First-principles data

Calculations on InAsSe (Pnma) with Boltzmann equation in r²SCAN+rVV10 yield a fraction of the phonon thermal conductivity carried by interband tunneling at 300 K (r2SCAN BTE) of 1.00 %, a κ$_{L}$ anisotropy (max/min) at 300 K from the r²SCAN phonon BTE of 11.46, a smallest principal value of the lattice thermal conductivity tensor at 300 K from the Boltzmann transport equation with r²SCAN of 0.94 W m⁻¹ K⁻¹, a r2SCAN BTE mode-averaged phonon linewidth normalized by frequency at 300 K of 1.40 % and a BTE-calculated mean phonon thermal conductivity κ$_{ph}$ at 300 K using the r²SCAN functional of 5.30 W m⁻¹ K⁻¹.

Calculations on scandium bismuth oxide (Sc$_{2}$BiO) (P4/nmm, #129) with r2SCAN meta-GGA yield an imaginary part of the interband dielectric function averaged over 800–2500 nm of 14.0, a mean absorption cross section per unit volume of a small sphere in water at wavelengths from 700 to 1350 nm of 8.4 μm² per μm³ and a mean absorption cross section per unit volume of a small sphere in water at wavelengths from 400 to 700 nm of 13.1 μm² per μm³.

Calculations on mercury rhenium oxide (Hg$_{5}$Re$_{2}$O$_{10}$) (P2$_{1}$/c, #14) with r²SCAN+rVV10 yield a magnetic moment per atom of 0.00 Bohr magnetons per atom.

Calculations on orthorhombic BaCl2 (Pnma) with r2SCAN meta-GGA yield a volume of 29.6 Å³/atom. As measured, it has a volume of 29.24 Å³/atom (diffraction).

Calculations on Hf$_{6}$ON$_{2}$ (P$\bar{3}$1m, #162) with r2SCAN meta-GGA yield a D$_{calc}$ of 13.39 g cm⁻³, an E$_{hull}$ (compound itself excluded from the hull) of 23 meV atom⁻¹, a cohesive energy of 7.22 eV per atom and a total DOS at the Fermi energy of 0.46 per eV per atom.

Calculations on the V-Cu compound VCu (P4/nmm, #129) with r2SCAN meta-GGA yield a formation energy of 0.07 eV per atom.

With r²SCAN+rVV10, we obtain for rhenium nitride (Re$_{3}$N) (P$\bar{6}$m2, #187) a D$_{calc}$ of 19.59 g cm⁻³, an E$_{hull}$ (compound itself excluded from the hull) of -65 meV atom⁻¹, a cohesive energy of 7.34 eV per atom and a total DOS at the Fermi energy of 0.41 per eV per atom.

Calculations on Ag$_{2}$HgSI$_{2}$ (Cmc2$_{1}$, #36) with the Bethe-Salpeter equation for an X-ray absorption spectrum (on r²SCAN's bands) yield a X-ray absorption cross section at the first maximum of the sulfur K edge from the Bethe–Salpeter equation of 0.42 Mb.

Calculations on Cs$_{2}$GeS$_{3}$ (Cmce, #64) with r²SCAN+rVV10 yield a formation energy of -1.12 eV per atom.

Calculations on MnAl12 (Im-3) with Meep, on r²SCAN yield an extinction ratio of the wire-grid polariser at a wavelength of 248 nm of 23.4 dB and a wire-grid polarizer transmittance at 248 nm of 67 %.

With r²SCAN+rVV10, we obtain for CuAsSe (Pnma, #62) a D$_{calc}$ of 5.70 g cm⁻³, an E$_{hull}$ (compound itself excluded from the hull) of -29 meV atom⁻¹, a cohesive energy of 3.46 eV per atom and a total DOS at the Fermi energy of 0.09 per eV per atom. Experimentally, CuAsSe (Pbcn) has a density of 5.5 g/cm³ (single crystal, measured density).

With r²SCAN, with independent particles, we obtain for Mn3Si (Fm-3m) a film k at 365 nm of 3.58 and a 365 nm refractive index (RI) of the film of 3.91.

Calculations on Ba2LuBiO6 (R-3) with r2SCAN meta-GGA yield a D$_{calc}$ of 8.09 g cm⁻³, an E$_{hull}$ (compound itself excluded from the hull) of -98 meV atom⁻¹ and a cohesive energy of 5.45 eV per atom.

With r²SCAN+U, we obtain for nickel vanadium oxide (NiV$_{2}$O$_{6}$) (C2/c, #15) a formation energy of -2.11 eV per atom.

Calculations on manganese germanide (Mn$_{2}$Ge) (P6$_{3}$/mmc, #194) with r2SCAN meta-GGA yield a G-modulus of 44 GPa and a Young's modulus E of 114 GPa.

Calculations on PbSb2O6-type CaSb$_{2}$O$_{6}$ with r²SCAN+rVV10 yield a bulk modulus K of 115 GPa.